DFT results

formula, space group, system, theory, remark, E_vac − E_F [eV], measured
AlVC2(10-10) surface, "P63mc, no. 186", 11.4 Å thick, DFT (LDA), doubtful, 5.42, -
HfZrSe6, Pm, "sheet, 2 layers", PBE+D3(BJ), -, 5.20, -
B27 TiSi(001) surface, -, 10.0 Å thick, DFT-PBEsol, -, 4.13, -
LaAu2, -, "thin (110)-oriented layer, thickness ≈ 8 Å, Pd substituted for the outermost Au", DFT-PBEsol, -, 3.48, -
Au3Ag(010) surface, "C2/m, no. 12", 7.2 Å thick, DFT-PBEsol, -, 4.86, -
rutile VO2(100) surface, "P42/mnm, no. 136", 6.8 Å thick, DFT-PBEsol, -, 5.71, VO2 (P21/c): work function 4.81 eV
MnFe5(100) surface, "P2/m, no. 10", 9.6 Å thick, DFT-PBEsol, doubtful, 4.17, -
ordered Sb2Se1.5Te1.5, "P-1, no. 2", "2D sheet, number of layers: 2", PBE+D3(BJ), -, 4.75, -
ordered Ba0.5Sr0.5(010) surface, "Cmmm, no. 65", 6.7 Å thick, revPBE+D3(BJ), -, 2.40, -
Ta2Sn2Se5S3, -, 2D sheet, DFT-PBEsol, -, 5.24, -
TiVSi4(010) surface, "Amm2, no. 38", 3.4 Å thick, WC, -, 4.56, -
SrBiS2F, -, "S-site As (4-fold site) in a sheet, doped with 12.5% arsenic", rev-vdW-DF2, doubtful, 5.40, -
1T-TiSe2, -, "2D sheet, number of layers: 3", PBE+D3(BJ), -, 5.34, -
TiTaC2(11-20) surface, "R-3m, no. 166", 4.6 Å thick, WC, -, 3.83, -
Al3Sn(100) surface, "I4/mmm, no. 139", 6.4 Å thick, DFT-PBE, -, 3.98, -
HfVS4, C2/m, "sheet, 1 layer", DFT-PBEsol, -, 5.86, -
hcp Hf(10-10) surface, -, 8.2 Å thick, DFT-PBEsol, -, 3.93, "Hf (hcp, P63/mmc): work function 3.9 eV (photoemission)"
OsRuAl4(100) surface, "C2/m, no. 12", 4.2 Å thick, MS2, -, 3.39, -
VMo3(010) surface, "Cmmm, no. 65", 8.8 Å thick, DFT-PBE, -, 4.23, -
TiRuGe, -, "thin (001)-oriented layer, ~12 Å thick, indexed on the ordered crystal's axes, outermost Ti replaced by W", DFT-PBE, -, 4.14, -
bcc Nb(110) surface, -, 9.4 Å thick, DFT-PBEsol, -, 4.61, work function 4.63 eV ((110) face)
RuSn2(101) surface, "I4/mcm, no. 140", 8.5 Å thick, DFT-PBEsol, -, 4.50, -
monoclinic CoGe(110) surface, -, 7.1 Å thick, RPBE, -, 4.44, -
Fe2Ni(10-10) surface, "P-3m1, no. 164", 14.0 Å thick, DFT-PBE, -, 4.28, -
HfMoFe2Sb2(11-20) surface, "R3m, no. 160", 4.2 Å thick, DFT-PBE, doubtful, 4.15, -
Ag2CuAl2(010) surface, "Immm, no. 71", 7.8 Å thick, DFT-PBE, -, 4.28, -
δ′-Ti2N(001) surface, "I41/amd, no. 141", 8.8 Å thick, DFT-PBEsol, -, 3.62, -
NbAlMo, P3m1, "(11-20) surface, 6.8 Å film", DFT-PBEsol, -, 4.54, -
Zr2Si(101) surface, "I4/mcm, no. 140", 6.2 Å thick, DFT-PBE, -, 2.82, -
FeO(101) surface, "P42/mmc, no. 131", 9.7 Å thick, DFT-PBEsol, not the ground state, 5.05, "FeO (NaCl type, Fm-3m): work function 3.85 eV"
B20 PtAl, P213, "(001) surface, 4.9 Å film", DFT-PBEsol, -, 4.79, -
CuO, -, 2D sheet, DFT-PBEsol, -, 4.96, -